DFT results

ordered InSe₀.₅S₀.₅ (Pmn2₁) was studied in GW (G₀W₀@PBE), where its calculated band gap equals 1.9 eV.
Within LDA, a sheet of VNbS4 (+2% uniaxial strain along a shortest lattice vector) is found to have a calculated band gap of 0.0 eV.
Within r²SCAN, TaNbC2 (P-6m2) (+1.5% biaxial strain in the (10-10) plane) is found to have a calculated band gap of 0.0 eV.
Within LDA, a sheet of InGaTe2 is found to have a calculated band gap of 1.5 eV.
ordered Sc₀.₅In₀.₂₅Al₀.₂₅N (P2/m) ([001] axis strained uniaxially by +1.5%) was studied in mBJ, where its calculated band gap equals 2.3 eV.
MgY₂NiAg (Cmmm) (+3% biaxial strain parallel to (100)) was studied in optB88-vdW, where its calculated band gap equals 0.0 eV.
KRbSn₂O₃ (R3̄m) (-0.8% biaxial strain parallel to (0001)) was studied in HSE06@PBE, where its calculated band gap equals 1.5 eV.
Within LAK, ordered BaZr₀.₅Ti₀.₅O₃ (P4/mmm) ([110] axis strained uniaxially by -0.8%) is found to have a calculated band gap of 2.4 eV. In the lab, unstrained BaZr0.5Ti0.5O3 (alloy, Pm-3m) shows a band gap of 3.3 eV (diffuse reflectance).